Calculated properties

| formula | symmetry | case | functional | remark | calculated bandgap [eV] | expt. |
|---|---|---|---|---|---|---|
| RuCo₂Ni₃Al₆ (100) | P2/m | slab thickness = 12.1 Å | r2SCAN | - | 0.00 | - |
| Cs₄CuAg₃O₄ | Fmm2 | - | RS-DDH | - | 3.47 | - |
| Li₂BaAs₂ | I4/mmm | - | HSE03 | - | 0.47 | - |
| NaGaO₂ | - | (010) thin film, thickness ~7 Å, K replacing the outermost Na atoms | HISS | - | 4.84 | - |
| La2SnI2 | P-3m1 | - | HSEsol | - | 0.43 | - |
| YPd₂Si₂ (100) | I4/mmm | slab thickness = 10.2 Å | r2SCAN | - | 0.00 | bulk YPd2Si2 (I4/mmm): band gap = 0 eV (a metal, no gap) |
| La₂Au₆Al (11-20) | P-3m1 | slab thickness = 9.4 Å | HSE06 | - | 0.00 | - |
| ZnHg2Te3 | Cmc21 | - | r2SCAN | doubtful | 0.21 | - |
| InGa₃N₂As₂ (010) | Cm | slab thickness = 7.2 Å | PBEsol | - | 0.40 | - |
| Al₃In₂GaP₄As₂ | Cm | - | M06 | - | 2.63 | - |
| TaCo₄Al₃ | I4/mmm | - | HSE06 | - | 0.00 | - |
| Sc₅Fe (100) | C2/m | slab thickness = 15.3 Å | HSE06 | - | 0.00 | - |
| Co₂Ni₂InSnSb₂ | Pmm2 | - | HSE06 | - | 0.00 | - |
| CoCl₃ | R-3 | 2D sheet, layer number N = 1 | HSE12s | - | 3.81 | - |
| rutile VO₂ (101) | - | slab thickness = 7.2 Å | r2SCAN | - | 0.00 | bulk VO2 (monoclinic M1, P21/c): band gap = 0.6 eV |
| GaAlBP3 | Imm2 | - | TPSSh | - | 1.39 | - |